DFT results

Cr3Mo3Ge2 (R32)
functional: MS1
computed electronic band gap: 0.00 eV

LaPtGe2 (Cmcm)
functional: PBEsol
computed electronic band gap: 0.00 eV

RhAgCu₅Al (Pmm2, No. 25), under +2.25% shear between [010] and [001]
functional: PBEsol
computed electronic band gap: 0.00 eV

Kr (Fm-3m), at 4 GPa
functional: PBEsol0
computed electronic band gap: 9.48 eV
experiment: Kr (solid, Fm-3m) at ambient pressure: band gap = 11.62 eV (4.2 K, exciton absorption series limit)

Ti₄PtS₁₀ (C2/m, No. 12), +3% (001) biaxial strain
functional: HSE06
computed electronic band gap: 0.94 eV

Sb2S2Se (I41md)
functional: HSE06
computed electronic band gap: 2.30 eV
experiment: Sb2S2Se (alloy, Pnma): band gap = 1.42 eV (film, optical transmission)

V₂NiRh (Cmcm, No. 63), +1% uniaxial strain parallel to [100]
functional: r2SCAN
computed electronic band gap: 0.00 eV

RhCoRu₂Ni₂ (Cm, No. 8), external pressure of 4 GPa
functional: HSE06
computed electronic band gap: 0.00 eV

KNaPH (P3m1, No. 156)
functional: r²SCAN+D3(BJ)
computed electronic band gap: 1.53 eV

Ag₂HgSiSe₂Te₂ (Pm, No. 6), -1.2% uniaxial strain parallel to [001]
functional: HSE06
computed electronic band gap: 0.58 eV

Sr₂CaBr₆ (C2/m, No. 12), +0.75% uniaxial strain parallel to [001]
functional: r²SCAN0
computed electronic band gap: 6.50 eV

1T-SiTe₂ (P3̄m1, No. 164), -3% uniaxial strain parallel to [112̄0]
functional: r²SCAN+rVV10
computed electronic band gap: 0.00 eV

C₄H₂₀B₄Cl₂N₂O₆ (P1̄, No. 2), external pressure of 2 GPa
functional: HSE06+D3
computed electronic band gap: 5.30 eV

NbReSe2Te2 (P-6m2)
functional: r2SCAN
computed electronic band gap: 0.00 eV

PdNiF₆ (R3̄, No. 148), all spins aligned parallel
functional: r2SCAN
computed electronic band gap: 1.47 eV

Cd₂Mg₈Se₃STe₆ (Pm, No. 6)
functional: PBEsol
computed electronic band gap: 1.10 eV

K2LiCrH6 (P-3m1)
functional: HSE06
computed electronic band gap: 4.62 eV

Cd3MgS2Te2 (Pmm2), +1.6% biaxial strain in the (100) plane
functional: DD-RSH-CAM
computed electronic band gap: 1.79 eV

Mn₂FeCo (Amm2, No. 38)
functional: PBEsol
computed electronic band gap: 0.00 eV

Sn3Si2 (R3m), +1.6% uniaxial strain along [11-20]
functional: r2SCAN
computed electronic band gap: 0.00 eV

Sb2B2PAs3 (Cm)
functional: HSE06
computed electronic band gap: 0.00 eV

Hg₆S₂SeTe₃ (P3m1, No. 156), at the lattice parameters of Cd₆S₂SeTe₃
functional: PBEsol
computed electronic band gap: 0.00 eV

FeAuBi4 (P2/m), on the lattice of FeAuSb4
functional: HSE06
computed electronic band gap: 0.00 eV

MnFeHfSn₂ (I4̄m2, No. 119)
functional: r2SCAN
computed electronic band gap: 0.00 eV

TaNi₅ (F4̄3m, No. 216)
functional: PBEsol
computed electronic band gap: 0.00 eV

BaAg₂VTeS₂Se (P1, No. 1), at the lattice parameters of BaAg₂HfTeS₂Se
functional: PBEsol
computed electronic band gap: 0.00 eV

Sn₃Ge (I4̄2d, No. 122)
functional: rMS-RPBEl
computed electronic band gap: 0.00 eV

TiNb₂Si₂ (P4/mbm, No. 127), -2.25% (001) biaxial strain
functional: r2SCAN
computed electronic band gap: 0.00 eV

HfTa₄Mo (Amm2, No. 38)
functional: PBEsol
computed electronic band gap: 0.00 eV

Nb₂CoSb (P2₁/m, No. 11)
functional: HSE06
computed electronic band gap: 0.00 eV

Mo₃B₂ (P4/mbm, No. 127)
functional: HSE06
computed electronic band gap: 0.00 eV

InZnVF₆ (P312, No. 149), spin-unpolarized
functional: SCAN
remark: doubtful: the gap is so narrow that the bands may be crossed or inverted
computed electronic band gap: 0.03 eV